{"formula": "A15 V3Pb", "sg": "Pm-3n", "case": "uniaxially strained by -0.8% along [111]", "xc": "LDA", "V/N [Å³ per atom]": 14.8, "lab value": "unstrained V3Pb (Pm-3n): volume 15.04 Å³/atom (diffraction)"}
{"formula": "Pb7C", "sg": "Amm2", "xc": "MACE-MPA-0 (machine-learned potential)", "remark": "doubtful: it relaxed to a cell whose proportions differ from the given one's by over 8%", "V/N [Å³ per atom]": 33.8}
{"formula": "ReMoSe4", "sg": "P-6m2", "xc": "rev-vdW-DF2", "V/N [Å³ per atom]": 20.3}
{"formula": "gray antimony (Sb)", "xc": "PBE", "V/N [Å³ per atom]": 31.8, "lab value": "volume 29.96 Å³/atom (4 K, diffraction)"}
{"formula": "FeGeSi3", "sg": "Pnma", "xc": "PBE", "V/N [Å³ per atom]": 15.3}
{"formula": "Cd", "sg": "R-3m", "xc": "PBEsol", "V/N [Å³ per atom]": 21.0, "lab value": "Cd (P63/mmc): volume 21.59 Å³/atom (diffraction)"}
{"formula": "HfSiC2", "sg": "P3m1", "xc": "PET-OMAD-S (machine-learned potential)", "V/N [Å³ per atom]": 13.0}
{"formula": "2H-tantalum disulfide", "case": "at 6 GPa", "xc": "PBE+D3(BJ)", "V/N [Å³ per atom]": 17.3, "lab value": "TaS2 (P63/mmc) at ambient pressure: volume 19.18 Å³/atom (diffraction)"}